KRuO4 (I41/a), Cs substituting for K, 1 in 4 by hybrid DFT (HSE06) → density of states within about 0.4 eV of the Fermi energy 0.004 states/eV per atom, net spin magnetic moment per cell 4 μB, largest local magnetic moment (spin contribution) 0.446 μB
α-niobium hemicarbide (#62), Nb-site Ta (Ta_Nb) (site 2 of 2), 1 in 16 by hybrid DFT (HSE06) → density of states within about 0.4 eV of the Fermi energy 0.219 states/eV per atom
GeNiPt5Si2 (#5), neutral Si antisite on the Ge site (Si_Ge), 36-atom cell by DFT-PBEsol → density of states within about 0.4 eV of the Fermi energy 0.328 states/eV per atom
hafnium molybdenum germanide (Hf4MoGe3) (#15), Ge-site Si (Si_Ge) (next to 2 Ge and 8 Hf), 1 in 12 by DFT (r2SCAN) → density of states within about 0.4 eV of the Fermi energy 0.488 states/eV per atom
Mg2ZrRh intermetallic (#99), neutral Mg vacancy (V_Mg) (13-fold site), 32-atom cell by MS0 → density of states within about 0.4 eV of the Fermi energy 0.660 states/eV per atom
copper titanium germanide (CuTiGe) (#186) by r2SCAN+SOC → density of states within about 0.4 eV of the Fermi energy 0.471 states/eV per atom
L12 titanium trialuminide, Ti-site Zr (Zr_Ti), 1 in 8 by N12-SX → density of states within about 0.4 eV of the Fermi energy 0.406 states/eV per atom
Hf3S2Se6Ta (#10), neutral Hf vacancy (V_Hf) (next to 4 S and 2 Se), 36-atom cell by r2SCAN+D3(BJ) (remark: doubtful: the cell, or its vacuum, may be too small for this result) → density of states within about 0.4 eV of the Fermi energy 0.171 states/eV per atom
La3ZnN (R-3c), B substituting for N, 1 in 6 by DFT (r2SCAN) → density of states within about 0.4 eV of the Fermi energy 0.688 states/eV per atom
CsCl-type neptunium monoarsenide by SOGGA → density of states within about 0.4 eV of the Fermi energy 2.394 states/eV per atom, spin polarization around the Fermi energy 88.83 %, largest local magnetic moment (spin contribution) 3.743 μB [experiment: NpAs (Fm-3m): ordered moment 2.5 μB (for Np)]
CNTaTi (#160), neutral B in an interstitial position (B_i), 28-atom cell by DFT (r2SCAN) → density of states within about 0.4 eV of the Fermi energy 0.314 states/eV per atom
NiZnGa intermetallic (#131) by hybrid DFT (HSE06) → density of states within about 0.4 eV of the Fermi energy 0.288 states/eV per atom, shear modulus (VRH average) 56.62 GPa, E_VRH 145.3 GPa, elastic constant C11 212.5 GPa, elastic constant C12 33.42 GPa, elastic constant C13 68.18 GPa